| formula | symmetry | system | functional | volume [Å³ per atom] | expt. |
|---|---|---|---|---|---|
| SrCaZr2O6 (strontium calcium zirconium oxide) | P4/mmm, no. 123 | - | DFT (PBE) | 14.3 | - |
| LiAuCl2 (lithium gold chloride) | R-3m, no. 166 | at 9 GPa | DFT (r2SCAN) | 16.4 | - |
| Ga5AlP6 (gallium aluminum phosphide) | Pm, no. 6 | +3% biaxial strain in the (001) plane | GFN1-xTB (tight binding) | 23.3 | - |
| Lu4AlNbO10 | Cc | +3% biaxial strain in the (001) plane | DFT (PBE) | 15.0 | - |
| magnesium metal | R-3m, no. 166 | - | DFT (PBEsol) | 22.5 | Mg (P63/mmc): volume = 23.79 Å³/atom (diffraction) |
| tellurium | C2/m, no. 12 | at 4 GPa | DFT (r2SCAN) | 29.6 | Te (P3121) at ambient pressure: volume = 33.99 Å³/atom (diffraction) |
| ordered Si0.5Ge0.5 | P3m1, no. 156 | at 4 GPa | GFN1-xTB (tight binding) | 22.0 | - |
| Sc2InN3 (scandium indium nitride) | P-3m1, no. 164 | at 1.5 GPa | revPBE | 12.2 | - |
| Al2NP | R3m, no. 160 | - | DFT (r2SCAN) | 15.0 | - |
| BaSrNb2O6 (barium strontium niobium oxide) | P4/mmm, no. 123 | - | DFT (LDA) | 13.0 | - |
| ordered PtGe0.5Si0.5 | Pmn2_1, no. 31 | +0.5% biaxial strain in the (010) plane | DFT (PBEsol) | 15.6 | - |
| baddeleyite-type titania | - | - | DFT (LDA) | 9.3 | volume = 8.68 Å³/atom (diffraction) |